DFT results

Task: estimate the PET-OMat-S (machine-learned potential) result for Al2ZnPt3Zr3 (Amm2, no. 38).
Answer: compression modulus 147 GPa

Task: estimate the DD-r2SCANH result for an Al_Ga (q = 0) center in Al2GaIn2N5 (I-4m2, no. 119) (50-atom supercell).
Answer: theoretical max. energy gap near E_F 2.499 eV and theoretical energy separation between the highest filled and lowest empty states 2.499 eV

Q: What does HSEsol+SOC give for the (110) facet of LuTaO4 (lutetium tantalate) (C2/m, no. 12) (film 11.3 angstroms in thickness)?
A: The theoretical minimum direct band gap is 5.739 eV.

Task: estimate the DFT (r2SCAN) result for LaPtGe2 (Cmcm).
Answer: unit-cell edge length a 4.429 Å, unit-cell edge length b 17.26 Å, lattice constant c 4.436 Å, D_calc 9.389 g cm⁻³, avg. NN distance r_NN 2.692 Å and average bond length from Ge to its 3 closest atoms 2.525 Å
As measured, it has a = 4.377, b = 17.186, c = 4.394 Å (X-ray diffraction, on the paper's own axes).

Q: What does DFT (r2SCAN) give for the (001) surface of TiNb5Mo6 (Immm) (20.3 Å film)?
A: The workfunction is 4.58 eV.

Q: What does DFT (r2SCAN) give for a Pb_In center (6-fold site) in In3Pd2 (P-3m1, no. 164) (doped with 3.7% lead) (remark: doubtful: the k-mesh, or the interpolation on it, may be too coarse)?
A: The unit-cell edge length a is 4.582 Å and the lattice constant c is 5.530 Å.

Q: What does DFT-PBEsol give for Al4Pt4Ba(001) (I4/m, no. 87) (film 9.2 angstroms in thickness)?
A: The workfunction is 4.50 eV.

Task: estimate the DFT-PBEsol result for Sn6Cu3AuCo2(11-20) (P312, no. 149) (film 10.6 angstroms in thickness).
Answer: near-Fermi-level density of states (DOS, window half-width ≈ 0.2 eV) 0.670 states/eV per atom

Task: estimate the DFT (r2SCAN) result for a Zr_Hf center (site 1 of 2) in Hf4C2AsTe (P-6m2, no. 187) (1 of 16 replaced).
Answer: near-Fermi-level density of states (DOS, window half-width ≈ 0.4 eV) 0.295 states/eV per atom

Q: What does AM05 give for a Vac_Sn (q = 0) center in Sn2AlY (P4/mmm, no. 123) (32-atom cell, chemical potentials of the pure elements) (remark: doubtful: it includes the strain energy of another functional's geometry)?
A: The E_f is 1.13 eV.

Task: estimate the DFT-PBEsol result for Cu substituting for Ni in NiWO4 (P2/c) (1 in 4) (remark: doubtful: the moment doesn't fit the electron count, so bands are partly filled on this k-mesh).
Answer: net spin magnetic moment per cell 5.782 μ_B and max. atomic spin moment m_s 1.441 μ_B

Q: What does DFT-PBEsol give for CoI2O6(100) (P21, no. 4) (film 10.8 angstroms in thickness)?
A: The net spin moment is 0.33 μ_B/atom.

Q: What does TASK give for In2SeS (Pmn21, no. 31)?
A: The hole conductivity effective mass (directional harmonic mean) is 0.453 m₀.

Task: estimate the vdW-DF-cx result for Al3RhSc3Si2(10-10) (P-62m, no. 189) (film 17.1 angstroms in thickness) (remark: doubtful: it includes the strain energy of another functional's geometry).
Answer: γ_surf 1.81 J/m²

Q: What does DD-r2SCANH give for an Ag_Hg center in Ga2HgSe3Te (P1, no. 1) (1 of 5 replaced)?
A: The theoretical max. energy gap near E_F is 1.259 eV, the theoretical energy separation between the highest filled and lowest empty states is 0.341 eV, the net spin magnetic moment per cell is 1 μ_B and the max. atomic spin moment m_s is 0.281 μ_B.

Task: estimate the PBEsol+DMFT result for SnZn2Ru4Ge (P4/mmm, no. 123).
Answer: largest screened d-shell local moment in the paramagnetic phase 0.183 μ_B and largest instantaneous d-electron local moment 1.433 μ_B

Q: What does vdW-DF2 give for Ca2Pb (dicalcium plumbide) (Pnma, no. 62) (remark: doubtful: it includes the strain energy of another functional's geometry)?
A: The E_form is -0.54 eV per atom.
Experiment gives it a formation enthalpy of -215.48 kJ/mol (298 K).

Q: What does DFT-PBEsol give for a film, in (110) orientation, of W5As4 (~14 Å thick, outermost As replaced by Bi)?
A: The workfunction is 4.02 eV.

Task: estimate the DFT (LDA) result for a Cl_S center (site 1 of 2) in PtSnS2Te2 (P3m1, no. 156) (1 of 8 replaced).
Answer: near-Fermi-level density of states (DOS, window half-width ≈ 0.4 eV) 0.397 states/eV per atom

Task: estimate the hybrid DFT (HSE06) result for a Vac_Nb (q = 0) center (site 1 of 3) in RuNb7 (I4/mmm, no. 139) (supercell of 32 atoms, under niobium-rich conditions) (remark: doubtful: it includes the strain energy of another functional's geometry).
Answer: E_f 2.58 eV

Q: What does DFT (r2SCAN) give for In2Ir2La (I4/mmm, no. 139)?
A: The unit-cell edge length a is 4.353 Å, the lattice constant c is 11.68 Å, the D_calc is 11.29 g cm⁻³, the avg. NN distance r_NN is 2.739 Å and the minimum nearest-neighbour distance is 2.427 Å.

Task: estimate the DFT (r2SCAN) result for Cu2NiCo3(11-20) (P-6m2, no. 187) (film 3.7 angstroms in thickness).
Answer: workfunction 4.46 eV

Task: estimate the DFT-PBEsol result for AgMgBa(100) (I4/mmm, no. 139) (film 11.8 angstroms in thickness).
Answer: γ_surf 0.59 J/m²

Task: estimate the hybrid DFT (HSE06) result for SnPb4Se2Te3 (Imm2, no. 44).
Answer: unit-cell edge length a 4.477 Å, unit-cell edge length b 6.383 Å, lattice constant c 22.46 Å, D_calc 7.700 g cm⁻³, avg. NN distance r_NN 3.113 Å and minimum nearest-neighbour distance 3.013 Å

Task: estimate the DFT (r2SCAN) result for Sn substituting for Hg in Cu2HgSiS4 (Pmn21) (1 in 4).
Answer: theoretical max. energy gap near E_F 0.899 eV and theoretical energy separation between the highest filled and lowest empty states 0.899 eV

Task: estimate the DFT (r2SCAN) result for ZrSrPI(11-20) (R3m, no. 160) (film 4.0 angstroms in thickness).
Answer: ionization potential (IP) 2.61 eV

Task: estimate the r2SCAN+D3(BJ) result for Li3OsO4 (C2/m) (remark: not the ground state).
Answer: near-Fermi-level density of states (DOS, window half-width ≈ 0.2 eV) 0.252 states/eV per atom, spin polarisation near the Fermi level 69.71 % and max. atomic spin moment m_s 1.226 μ_B

Task: estimate the DFT (r2SCAN) result for PbSe2 (lead diselenide) (I4/mcm, no. 140).
Answer: unit-cell edge length a 6.476 Å and lattice constant c 7.808 Å
Measurements on it find a = 6.427, c = 7.703 Å (powder X-ray diffraction).

Q: What does DFT-PBEsol give for a film, in (101) orientation, of PdTi2 (thickness t ≈ 12 Å)?
A: The unit-cell edge length a is 3.086 Å, the unit-cell edge length b is 10.27 Å, the avg. NN distance r_NN is 2.656 Å and the thickness excluding van der Waals radii is 10.50 Å.

Task: estimate the TPSSh result for InY3Zn2Ge2N8 (C2, no. 5) (remark: doubtful: it includes the strain energy of another functional's geometry).
Answer: ZnY2GeN4–ZnIn2GeN4 mixing energy (I-42m endmembers as reference) -6.392 meV atom⁻¹

Q: What does optB88-vdW give for Hf5S3Se5Te2 (P3m1)?
A: The near-Fermi-level density of states (DOS, window half-width ≈ 0.4 eV) is 0.231 states/eV per atom.

Task: estimate the DFT (r2SCAN) result for Al3Sc2Ge2 (C2/m, no. 12).
Answer: minimum nearest-neighbour distance 2.478 Å